Computed values

DFT (PBE) gives the hexagonal HfTaN2(11-20) surface (#187) (7.6 Å thin film) a work function Φ of 4.1 eV.
DFT-LDA gives the tetragonal ordered HfTa0.5Nb0.5C2(110) surface (#123) (11.4 Å thin film) a work function Φ of 3.9 eV.
PBE+rVV10L gives the (001) surface of rock-salt HfN (Fm-3m) (9.1 Å film) a work function Φ of 2.6 eV. In experiments on HfN (Fm-3m), the work function is 3.7 eV.
DFT (PBEsol) predicts that the monoclinic ordered TaMoAs0.5P1.5(010) surface (#8) (6.6 Å thin film) has a work function Φ of 4.7 eV.
DFT (PBEsol) gives the (11-20) surface of WC-type NbN (P-6m2) (5.9 Å film) a work function Φ of 4.1 eV. In the lab, NbN (phase not stated) shows a work function of 3.92 eV.
DFT-LDA gives the cubic AlFe2Si(110) surface (#225) (7.9 Å thin film) (remark: doubtful) a work function Φ of 5.1 eV.
DFT (PBE) predicts that the (110) surface of HfPd2 (I4/mmm) (9.7 Å film) has a work function Φ of 4.3 eV.
DFT (PBE) predicts that the hexagonal ordered Hf0.5Zr0.5(11-20) surface (#187) (6.4 Å thin film) has a work function Φ of 3.1 eV.
DFT (PBEsol) predicts that the orthorhombic TaWMoP3(010) surface (#38) (4.9 Å thin film) has a work function Φ of 4.6 eV.
rVV10 gives a sheet of graphite (C) (#194) (number of layers: 1) (remark: doubtful) a work function Φ of 4.3 eV. In the lab, C (P63/mmc) shows a work function of 4.8 eV (film, 7 layers, Kelvin probe force microscopy in ultra-high vacuum).
DFT-LDA gives the rhombohedral YTaC2(10-10) surface (#166) (3.8 Å thin film) a work function Φ of 3.6 eV.
r2SCAN+rVV10 gives the tetragonal Hf2Cd(001) surface (#139) (6.9 Å thin film) a work function Φ of 4.3 eV.
r2SCAN meta-GGA gives a sheet of TaWTe2S2 (remark: doubtful) a work function Φ of 5.1 eV.
optB86b-vdW gives a sheet of orthorhombic ordered W0.5Mo0.5Te2 (#31) (3 layers thick) a work function Φ of 4.6 eV.
DFT-LDA predicts that the orthorhombic TiNbGe2(100) surface (#65) (5.4 Å thin film) has a work function Φ of 4.1 eV.
DFT (PBEsol) predicts that the epsilon-FeSi(001) surface (#198) (20.0 Å thin film) (remark: doubtful) has a work function Φ of 4.7 eV.
HSE06 hybrid DFT predicts that the rhombohedral PbSnTe2(11-20) surface (#166) (6.9 Å thin film) (remark: doubtful: the step to a band edge, which was taken from another method's bands, may not hold here) has a work function Φ of 4.5 eV.
DFT (PBE) predicts that the löllingite-type RuAs2(100) surface (13.6 Å thin film) has a work function Φ of 4.8 eV.
DFT (PBE) predicts that a sheet of ScNbPS2 (R3m) (3 layers) (remark: doubtful) has a work function Φ of 6.4 eV.
DFT (PBEsol) predicts that the hexagonal AuCuSn2(11-20) surface (#187) (6.5 Å thin film) has a work function Φ of 4.1 eV.
DFT-LDA gives the orthorhombic PdSn(100) surface (12.3 Å thin film) a work function Φ of 4.6 eV.
r2SCAN meta-GGA gives the orthorhombic HfZrC(100) surface (#31) (10.0 Å thin film) a work function Φ of 3.1 eV.
DFT-LDA predicts that a sheet of hexagonal PtSTe (#186) (number of layers: 1) (remark: doubtful) has a work function Φ of 4.3 eV.
DFT (PBEsol) predicts that the tetragonal PtNiSi2(110) surface (#99) (9.2 Å thin film) has a work function Φ of 4.9 eV.